First-principles data

GW (G0W0 from r²SCAN) gives CaO₄Rh₂ (Pnma) (start: r²SCAN) a calculated energy band gap of 2.2 eV. r²SCAN predicts that Cu₂Lu (I4/mmm) has a volume of 16 Å^3/atom. r²SCAN with independent particles and G0W0's gap, at 589 nm predicts that Cd₄MgS₅ (I4̄) has a refractive-index anisotropy Δn at 589 nm (when below the direct energy gap) of 0.001 and a n at 589 nm (for ħω < direct Eg) of 2.28. at 0 K, r²SCAN predicts that Ca₃O₇Sn₂ (Cmc2₁) has a largest component of the clamped Pockels tensor of 0.93 pm/V, a clamped (n³r/ε)_max with ε along the field of 0.49 pm/V and a maximum clamped electro-optic figure of merit n³r of 6.7 pm/V. HSE06 with spin-orbit coupling gives GaN a valence-band-edge valley splitting calculated with HSE06 of 0.000 meV, a proportion of Rashba-type spin texture at the CB edge calculated with HSE06 of 0.00 % and a relative weight of the Rashba component in the HSE06 valence-band-edge spin texture of 0.00 %. PBEsol, with HSE06's band energies predicts that Cd₂HgS₃ (Imm2) has a share of electron resistivity from LA and TA phonon scattering (nearest 5%) of 0.00 %, a τm (electrons) of 52 fs, an electron mobility along the highest-mobility axis (full matrix elements) of 640 cm2/V·s, a magnitude of the Seebeck coefficient at an electron concentration of 10¹⁸ cm⁻³ in that model of 210 μV K⁻¹, a m*_DOS (electrons, HSE06 bands) of 0.14 m₀ and a product of the electron mobility and the 3/2 power of the relative DOS effective mass of 31 cm2/V·s. HSE06 gives GeP₄Sr₄ (P4̄3n) a calculated energy band gap of 1.8 eV. r²SCAN+rVV10 predicts that CuGeSe₇Y₃ (P6₃) has a formation energy per atom of -1.5 eV/atom. r²SCAN+rVV10 predicts that AuInMgSe₃ (P1) has a net magnetic moment μ of 0.0 μ_B/atom. r²SCAN predicts that GdTl₃ (Pm3̄m) has an elastic shear modulus of 20 GPa and a Young's modulus E of 54 GPa. Experimentally, CN2Zn (I-42d) has a volume of 13.16 Å³/atom (293 K, diffraction). r²SCAN predicts that CN₂Zn (I4̄2d) has a volume of 13 Å^3/atom. AMSET without the carriers' screening of phonons (r²SCAN's bands fitted to HSE06's, with spin-orbit coupling) gives GeO₃Pb (R3̄) a polar optical phonon (POP) fraction of intrinsic hole scattering at 900 K of 98 %, a best-to-worst-axis S²σ ratio at 900 K from AMSET, at the hole concentration that maximises the best-axis S²σ of 1.5, a maximum p-type power factor along the best axis at 900 K from AMSET of 7.3 μW/(cm K²), an AMSET-predicted p-type electrical conductivity at a carrier density of 10¹⁹ cm⁻³ and T = 900 K of 6 S/cm and an AMSET carrier mobility at a p-type doping level of 10¹⁹ cm⁻³ and T = 900 K of 4 cm2/V·s. TASK predicts that Mg3Al2Se6 (R-3m) has a calculated direct–fundamental bandgap difference (TASK) of 0.10 eV. DD-RSH-CAM with spin-orbit coupling gives CdCu₂Se₄Si (Pmn2₁) a calculated energy band gap of 2.1 eV. r²SCAN+rVV10 gives NaTe₂Tl₃ (C2/m) a net magnetic moment μ of 0.0 μ_B/atom. r²SCAN+rVV10 gives the (010) facet of Ba₂Pd₂Sn (Immm) a specific surface energy of 0.8 J m-2. As measured, GeO2 (phase not stated) has a density of 4.228 g/cm³ (given as specific gravity) and a cohesive energy of 5.01 eV per atom (heats of formation). r²SCAN predicts that GeO₂ (I4̄2d) has a crystallographic density Dx of 3.62 g cm⁻³, an E_compound − E_competing phases of 73 meV per atom and an E_coh per atom of 4.93 eV/atom. r²SCAN predicts that CoIn8 (I422) has a largest site-resolved magnetic moment of 0.67 μB, a magnetization of 0.03 T, a spin polarization ratio at the Fermi energy (absolute value) of 4 % and an E(lowest non-FM order) − E(FM) of 8 meV per magnetic atom. r²SCAN predicts that Mn6Ga2C (Fm-3m) has a net magnetic moment μ of 0.0 μ_B/atom. r²SCAN predicts that O₂₇Sb₁₀Sr₈ (R3̄) has a crystallographic density Dx of 5.94 g cm⁻³, an E_compound − E_competing phases of 268 meV per atom and an E_coh per atom of 4.55 eV/atom. HSE06+D3 predicts that AsSbSe₃ (Pnma) has a calculated energy band gap of 0.9 eV. HSE06 predicts that Hf₇O₁₆Ti (P1̄) has a calculated energy band gap of 4.6 eV. r²SCAN+U predicts that Ba₃Mn₂O₉Ru (R3m) has a crystallographic density Dx of 6.34 g cm⁻³ and an E_compound − E_competing phases of 12 meV per atom. Monte Carlo on r²SCAN's valleys gives As₂Rh (P2₁/c) (bands: r2scan, direction: fastest, kelvin: 300, field: 100, length: 50) a maximum electron drift velocity of 0.47 10⁷ cm/s, an electric field to reach 90% of the maximum electron drift velocity of 86 kV/cm, an electron drift velocity at 100 kV/cm of 0.43 10⁷ cm/s, a mean electron energy ⟨E⟩ (F = 100 kV/cm) of 0.131 eV, a mean electron velocity over the first 50 nm of travel (E = 100 kV/cm) of 0.46 10⁷ cm/s and an electron mobility parallel to the electric field (Monte Carlo) of 350 cm2/V·s. r²SCAN gives Ba₂CrO₆Ta (P6₃/mmc) a volume of 13 Å^3/atom. HSE06 gives SeSi (Pnma) a calculated energy band gap of 0.4 eV. r²SCAN gives the (100) facet of BeHgSb₄Si₂ (I4̄) a specific surface energy of 0.5 J m-2. r²SCAN+rVV10 gives AsRuTe (P2₁/c) a phonon thermal conductivity κph in the direction where it is highest, from the Boltzmann equation with r2SCAN at room temperature of 25.77 W/m-K. r²SCAN predicts that GePd₅ (C2/m) has a signed spin polarisation of the current (majority +, minority −) of 0.00 %, a minimum plasma frequency over all directions of 3.36 eV, a largest principal value of the plasma frequency tensor of 3.85 eV, a bulk resistivity times mean free path, ρ0λ of 16.0 10⁻¹⁶ Ω m², a ρλ along the best axis of 14.7 10⁻¹⁶ Ω m² and a ρλ along the worst axis of 17.4 10⁻¹⁶ Ω m². r²SCAN predicts that the (0001) surface of Sr2Rh3Zn (R-3m) has a specific surface energy of 1.0 J m-2. Boltzmann equation in the hybrid HSE06 gives Ba₃CdNb₂O₉ (P3̄c1) (temperature: 300) a directionally averaged HSE06 κL at room temperature of 1.77 W/m-K, a lowest directional lattice thermal conductivity at room temperature from the Boltzmann transport equation with HSE06 of 1.43 W/m-K, a highest-to-lowest directional ratio of lattice thermal conductivity κl at room temperature obtained by solving the BTE with HSE06 of 1.36, a mean relative phonon linewidth at room temperature (HSE06) of 5.1 % and a coherence fraction κC/κL at room temperature (HSE06, BTE) of 40.32 %. r²SCANh gives IrO₁₂Y₆ (R3̄) a net magnetic moment μ of 0.0 μ_B/atom.